crystal & symmetry & system & functional & remark & result & experiment \\
\hline
Ti$_{3}$NiGe$_{2}$Si$_{2}$ & Pmm2 & - & r2SCAN & - & length of lattice vector a 3.675 angstrom; unit-cell parameter b 6.810 angstrom; length of lattice vector c 4.729 angstrom; mass density 5.664 g/cm³; mean nearest-neighbour distance 2.493 angstrom & - \\
ordered ScGa$_{2}$Al$_{0.5}$In$_{0.5}$O$_{6}$ & C2 & +1% axial strain in the [100] direction & r2SCAN & - & length of lattice vector a 9.756 angstrom; unit-cell parameter b 9.021 angstrom; length of lattice vector c 5.296 angstrom; mass density 5.073 g/cm³; mean nearest-neighbour distance 1.884 angstrom; minimum first-shell coordination distance d$_{min}$ of Ga 1.824 angstrom & - \\
TiWMoCo & Imm2 & - & PBEsol & - & length of lattice vector a 3.130 angstrom; unit-cell parameter b 4.252 angstrom; length of lattice vector c 8.575 angstrom; mass density 11.25 g/cm³; mean nearest-neighbour distance 2.636 angstrom; minimum first-shell coordination distance d$_{min}$ of W 2.632 angstrom & - \\
ordered EuMg$_{0.5}$Zn$_{0.5}$Al$_{3}$ & C222 & under biaxial strain of +3% in the (100) plane & PBEsol & - & length of lattice vector a 5.955 angstrom; unit-cell parameter b 11.70 angstrom; length of lattice vector c 6.232 angstrom; mass density 4.251 g/cm³; mean nearest-neighbour distance 2.760 angstrom; minimum first-shell coordination distance d$_{min}$ of Zn 2.629 angstrom & - \\
Zr2Mn3Ga & P63/mmc & - & PBE & - & length of lattice vector a 4.978 angstrom; length of lattice vector c 8.310 angstrom & - \\
Mn$_{2}$Fe$_{2}$Ni$_{3}$ & R3m & under 15 GPa & PBEsol & - & length of lattice vector a 2.389 angstrom; length of lattice vector c 41.42 angstrom; mass density 9.672 g/cm³; mean nearest-neighbour distance 2.378 angstrom; minimum first-shell coordination distance d$_{min}$ of Fe 2.349 angstrom; maximum first-shell bond length around iron 2.409 angstrom & - \\
WOCl$_{2}$ & C2/m & - & r2SCAN+rVV10 & - & length of lattice vector a 12.89 angstrom; unit-cell parameter b 3.785 angstrom; length of lattice vector c 6.426 angstrom; mass density 5.946 g/cm³; mean nearest-neighbour distance 2.166 angstrom; cell angle beta (conventional cell) 105.3 deg & WOCl2 (monoclinic): density 5.92 g/cm³ \\
YScSe & P4/nmm & - & r2SCAN & - & length of lattice vector a 4.042 angstrom; length of lattice vector c 8.047 angstrom; mass density 5.376 g/cm³; mean nearest-neighbour distance 2.910 angstrom; minimum first-shell coordination distance d$_{min}$ of Sc 2.858 angstrom; maximum first-shell bond length around scandium 2.887 angstrom & - \\
Cd$_{3}$CaO$_{4}$ & Cmmm & under biaxial strain of +0.5% in the (001) plane & HSE06 & - & length of lattice vector a 6.711 angstrom; unit-cell parameter b 9.514 angstrom; length of lattice vector c 3.353 angstrom; mass density 6.846 g/cm³; mean nearest-neighbour distance 2.371 angstrom; minimum first-shell coordination distance d$_{min}$ of Cd 2.372 angstrom & - \\
Cu$_{3}$AsSSe$_{3}$ & Cm & - & PBEsol & - & length of lattice vector a 7.700 angstrom; unit-cell parameter b 7.751 angstrom; length of lattice vector c 6.629 angstrom; mass density 5.488 g/cm³; mean nearest-neighbour distance 2.295 angstrom; cell angle beta (conventional cell) 125.1 deg & - \\
CaLa$_{2}$Zn$_{6}$ & P6/mmm & - & r2SCAN & - & length of lattice vector a 7.839 angstrom; length of lattice vector c 3.798 angstrom; mass density 5.834 g/cm³; mean nearest-neighbour distance 2.792 angstrom; minimum first-shell coordination distance d$_{min}$ of Ca 3.198 angstrom; maximum first-shell bond length around calcium 3.198 angstrom & - \\
ordered Sn$_{0.0625}$Ge$_{0.125}$Si$_{0.8125}$ & P-42m & - & r2SCAN & - & length of lattice vector a 5.533 angstrom; length of lattice vector c 11.07 angstrom; mass density 3.082 g/cm³; mean nearest-neighbour distance 2.379 angstrom & - \\
α′-Ag3In & Pm-3m & +1.2% uniaxial strain along [111] & r2SCAN & - & length of lattice vector a 4.196 angstrom; mass density 9.857 g/cm³; mean nearest-neighbour distance 2.952 angstrom; minimum first-shell coordination distance d$_{min}$ of Ag 2.952 angstrom; maximum first-shell bond length around silver 2.982 angstrom; mean strain normal to the load axis -0.306 % & unstrained Ag3In (Pm-3m): a = 4.144 Å (diffraction) \\
Ca4Mg2As2BiSb & Cm & - & r2SCAN & - & length of lattice vector a 16.60 angstrom; unit-cell parameter b 4.429 angstrom; length of lattice vector c 7.726 angstrom; mass density 4.031 g/cm³; mean nearest-neighbour distance 2.829 angstrom; cell angle beta (conventional cell) 90.24 deg & - \\
C$_{3}$H$_{3}$BrO$_{2}$ & Cmc2$_{1}$ & under 1 GPa & HSE06+D3 & - & length of lattice vector a 6.174 angstrom; unit-cell parameter b 10.47 angstrom; length of lattice vector c 6.360 angstrom; mass density 2.438 g/cm³; mean nearest-neighbour distance 1.206 angstrom; minimum first-shell coordination distance d$_{min}$ of H 1.011 angstrom & C3H3BrO2 (Cmc21): a = 6.309, b = 10.727, c = 6.391 Å (100 K, diffraction, on the paper's own axes) \\
CoPt$_{2}$Ni$_{5}$ & I4/mmm & - & r2SCAN & - & length of lattice vector a 3.754 angstrom; length of lattice vector c 13.55 angstrom; mass density 12.91 g/cm³; mean nearest-neighbour distance 2.482 angstrom & - \\
rhombohedral UCdO$_{4}$ & - & under biaxial strain of +4.5% in the (0001) plane & r2SCAN & - & length of lattice vector a 4.025 angstrom; length of lattice vector c 16.67 angstrom; mass density 8.827 g/cm³; minimum first-shell coordination distance d$_{min}$ of U 1.927 angstrom; maximum first-shell bond length around uranium 2.373 angstrom; strain component in the direction normal to (0001) -5.470 % & unstrained UCdO4 (α, R-3m): a = 3.864, c = 17.46 Å (powder diffraction) \\
Hf5Cd4Al & P4/mmm & +1% biaxial strain in the (001) plane & r2SCAN & - & length of lattice vector a 3.061 angstrom; length of lattice vector c 21.79 angstrom; mass density 11.13 g/cm³; mean nearest-neighbour distance 3.021 angstrom; minimum first-shell coordination distance d$_{min}$ of Al 2.926 angstrom; maximum first-shell bond length around aluminum 3.061 angstrom & - \\
Rb2TeBr2Cl2I2 & C2/m & -1.5% uniaxial strain along [010] & HSE06 & - & length of lattice vector a 11.00 angstrom; unit-cell parameter b 11.15 angstrom; length of lattice vector c 7.850 angstrom; mass density 3.684 g/cm³; mean nearest-neighbour distance 2.860 angstrom; minimum first-shell coordination distance d$_{min}$ of I 2.928 angstrom & - \\
ordered CuI$_{0.75}$Cl$_{0.25}$ & P-43m & - & r2SCAN & - & length of lattice vector a 5.864 angstrom; mass density 5.521 g/cm³; mean nearest-neighbour distance 2.465 angstrom; minimum first-shell coordination distance d$_{min}$ of Cl 2.389 angstrom; maximum first-shell bond length around chlorine 2.389 angstrom & - \\
La$_{3}$Y$_{3}$P$_{2}$As$_{4}$ & C2 & +3% axial strain in the [010] direction & r2SCAN & - & length of lattice vector a 7.270 angstrom; unit-cell parameter b 13.04 angstrom; length of lattice vector c 7.269 angstrom; mass density 5.361 g/cm³; mean nearest-neighbour distance 2.951 angstrom; minimum first-shell coordination distance d$_{min}$ of As 2.919 angstrom & - \\
NbPt5Zn2 & I4/mmm & -1% biaxial strain in the (001) plane & r2SCAN & - & length of lattice vector a 3.926 angstrom; length of lattice vector c 15.45 angstrom; mass density 16.72 g/cm³; mean nearest-neighbour distance 2.697 angstrom; minimum first-shell coordination distance d$_{min}$ of Zn 2.670 angstrom; maximum first-shell bond length around zinc 2.779 angstrom & - \\
Tl$_{2}$Cu$_{2}$ZrSe$_{4}$ & C2/m & under biaxial strain of +0.5% in the (001) plane & HSE06 & - & length of lattice vector a 14.51 angstrom; unit-cell parameter b 3.960 angstrom; length of lattice vector c 7.934 angstrom; mass density 7.269 g/cm³; mean nearest-neighbour distance 2.652 angstrom; minimum first-shell coordination distance d$_{min}$ of Se 2.444 angstrom & - \\
Ba2NbMoO6 & Fm-3m & - & PBEsol & not the ground state & length of lattice vector a 8.087 angstrom; mass density 7.026 g/cm³; mean nearest-neighbour distance 2.187 angstrom; minimum first-shell coordination distance d$_{min}$ of Ba 2.859 angstrom; maximum first-shell bond length around barium 2.859 angstrom & - \\